Computed values

At the rVV10 level, PtFe$_5$ (Cmmm, no. 65) shows a net magnetization of 2.23 μB per atom.

At the r²SCAN level, RuCaO$_4$ (I4$_1$/a, no. 88) (+1% biaxial strain in the (001) plane) (remark: without LO-TO splitting) shows a maximum zone-center phonon frequency (no LO-TO splitting) of 830 cm-1.

At the r²SCAN level, scheelite-type yttrium orthovanadate (I4$_1$/a, no. 88) (-3% biaxial strain in the (100) plane) shows a computed lowest direct bandgap of 3.054 eV. In experiments on unstrained YVO4 (zircon, I41/amd), the band gap is 3.8 eV (single crystal, optical absorption and reflectance).

At the GGA-PBEsol level, Sc3In2N5 (I4/mmm) shows a directionally averaged hole effective mass (harmonic mean) of 0.525 mₑ, an isotropic shear modulus μ (Hill approximation) of 127.1 GPa, a Hill Young's modulus E$_H$ of 313.9 GPa, a single-crystal elastic constant C11 of 391.8 GPa and a single-crystal elastic constant C12 of 84.14 GPa.

At the BEEF-vdW level, TaIrSi (F-43m) (remark: without LO-TO splitting) shows a maximum zone-center phonon frequency (no LO-TO splitting) of 277 cm-1.

According to HSE, K3MgZnBiO6 (C2) has a computed lowest direct bandgap of 3.434 eV.

According to MS-B86bl, LaAu2ZnAl (I-4m2) has a formation energy from the elements of -0.73 eV per atom.

According to GGA-PBEsol, zincblende beryllium selenide (F-43m, no. 216) has an a-axis length of 5.142 Å, a ρ$_{calc}$ of 4.299 g cm⁻³, a mean nearest-neighbour distance of 2.226 Å and a mean interatomic distance between beryllium and its 4 nearest neighbouring atoms of 2.226 Å. Experiment gives it a = 5.13 Å (sphalerite) and a density of 4.315 g/cm³ (sphalerite).

According to PET-MAD-S 1.6 (machine-learned potential), MoAg2 (R-3m) has a single-crystal elastic constant C11 of 152.8 GPa, a single-crystal elastic constant C12 of 220.6 GPa, a single-crystal elastic constant C13 of 68.22 GPa, a single-crystal elastic constant C33 of 203.7 GPa and a single-crystal elastic constant C44 of 11.79 GPa.

According to HISS+SOC, TaHf$_3$O (Pm-3m, no. 221) has a computed E$_g$ of 0.00 eV.

At the GGA-PBEsol level, Y2ZrCu3 (P-3m1) shows an electronic DOS in a window of about ±0.2 eV centered on the Fermi energy of 1.114 states/eV per atom, an isotropic shear modulus μ (Hill approximation) of 32.09 GPa, a Hill Young's modulus E$_H$ of 86.10 GPa, a single-crystal elastic constant C11 of 141.9 GPa, a single-crystal elastic constant C12 of 68.14 GPa and a single-crystal elastic constant C13 of 66.16 GPa.

According to BEEF-vdW, Cu$_3$Ca$_2$ (Immm, no. 71) has an electronic DOS in a window of about ±0.2 eV centered on the Fermi energy of 0.522 states/eV per atom.